Computed values

## Cu2SrO2 [#70], Ag(Sr), 1 out of 6
DFT-PBE results
largest single-site spin moment (m_max): 0.088 Bohr magnetons

## CrBr3 [R-3], sheet, 3 layers
DFT (LDA) results
largest single-site spin moment (m_max): 3.229 Bohr magnetons

## CoNi2Cl5Br [Cm]
r2SCAN0 results
largest single-site spin moment (m_max): 2.707 Bohr magnetons

## Sn3Ge4Si5 [#156], V(Si)⁰ (site 4 of 5), simulation box of 36 atoms
r2SCAN+rVV10 results
largest single-site spin moment (m_max): 0.000 Bohr magnetons

## Cu2SiO4 [#141]
DFT (r2SCAN) results
largest single-site spin moment (m_max): 0.675 Bohr magnetons

## Co3Ir [#187], Mn(Ir), Mn doping level: 25%
DFT-PBEsol results
remark: doubtful
largest single-site spin moment (m_max): 2.295 Bohr magnetons

## AlHf5N8 [#119], long dopant–dopant distance
DFT (r2SCAN) results
largest single-site spin moment (m_max): 0.059 Bohr magnetons

## MgZn2Te3 [P3m1], neutral Zn vacancy (site 4 of 4), 36-atom cell
DFT-PBEsol results
largest single-site spin moment (m_max): 0.009 Bohr magnetons

## Al4As3Sb [#8], V(Al)⁰ (site 2 of 4), (10-10) biaxial strain ε = +1.2% (indexed on the ordered crystal's axes), 32 atoms per cell
DFT-PBE results
largest single-site spin moment (m_max): 0.390 Bohr magnetons

## Fe2GdSb2 [#139], (101) slab, slab thickness = 3.8 Å
DFT-PBE results
largest single-site spin moment (m_max): 6.703 Bohr magnetons

## GdNaO2 [#141]
DFT-PBE results
largest single-site spin moment (m_max): 6.768 Bohr magnetons

## spinel Fe2ZnO4
rSCAN results
remark: not the ground state
largest single-site spin moment (m_max): 4.132 Bohr magnetons
measured: ordered moment 4 μB (spinel, for Fe, extrapolated to 0 K)

## TiNbHfGeO8 [#16]
DFT-PBEsol results
largest single-site spin moment (m_max): 0.298 Bohr magnetons

## BaMn2Sb2 [I4/mmm]
DFT-PBE results
largest single-site spin moment (m_max): 3.627 Bohr magnetons
measured: ordered moment 3.83 μB (for Mn, at 6 K, by neutron diffraction, on a single crystal)

## Al2TiYO6 [#146], Pb(Al) (site 1 of 2), Pb doping level: 25%
DFT-PBEsol results
remark: doubtful: the cells may differ in a second way, such as a distortion that only some of them made, so their differences needn't come from the stated change
largest single-site spin moment (m_max): 0.190 Bohr magnetons

## PbSi2N4 [#122], Ga(Pb), 1 out of 4
mBJ results
largest single-site spin moment (m_max): 0.078 Bohr magnetons